Computed values

1. Al3PAs2 in P3m1: LDA computed band gap 1.29 eV
2. rutile HfO2 in P42/mnm: r2SCAN computed smallest direct gap 4.472 eV [lab value: HfO2 (monoclinic, P21/c): smallest direct gap 5.61 eV (powder, 300 K, diffuse reflectance)]
3. Al$_2$BiLaO$_6$ in No. 132, -3% biaxial strain in the (001) plane, other dimensions held: PET-OMat-S (machine-learned potential) energy relative to the unstrained cell 28.12 meV/atom, mean in-plane stress, positive in tension -14.75 GPa
4. KCrP2O7 in C2: r2SCAN largest spin moment on one atom 2.869 μB
5. cubic SrF$_2$ in No. 225, +0.8% biaxial strain in the (110) plane: PBE+D3(BJ) electron effective mass 0.51 m_e
6. CdMgSSe in No. 160, -2.4% uniaxial strain along [0001]: PET-OMat-S (machine-learned potential) volume 26.2 Å³/atom
7. MoHfCO in No. 156: PET-OMAD-S (machine-learned potential) shear modulus (Hill average) 89.53 GPa, Young's modulus (Hill average) 239.0 GPa, elastic constant C11 406.4 GPa, elastic constant C12 119.4 GPa, elastic constant C13 163.6 GPa, elastic constant C33 478.6 GPa
8. InBr in No. 63: rev-vdW-DF2 lattice constant a 4.509 Å, lattice constant b 12.34 Å, lattice constant c 4.629 Å, density 5.021 g/cm³, mean distance to the nearest neighbour 3.034 Å, shortest distance from In to its first shell of neighbours 3.034 Å [lab value: a = 4.46, b = 12.39, c = 4.73 Å (diffraction, on the paper's own axes), density 4.96 g/cm³ (orthorhombic, 298 K)]